Simulation summary

beta-GeS2 (P21/c)
functional: r2SCAN0
unit-cell parameter a: 6.760 angstrom
b lattice parameter: 16.230 angstrom
unit-cell parameter c: 12.219 angstrom
interaxial angle β: 91.09 deg
observed: a = 6.695, b = 16.037, c = 11.423 Å (monoclinic layered, single crystal, 300 K, single-crystal X-ray diffraction, on the paper's own axes)

trigonal EuZn2P2 (P-3m1)
functional: vdW-DF-cx
ΔHf: -0.77 eV atom⁻¹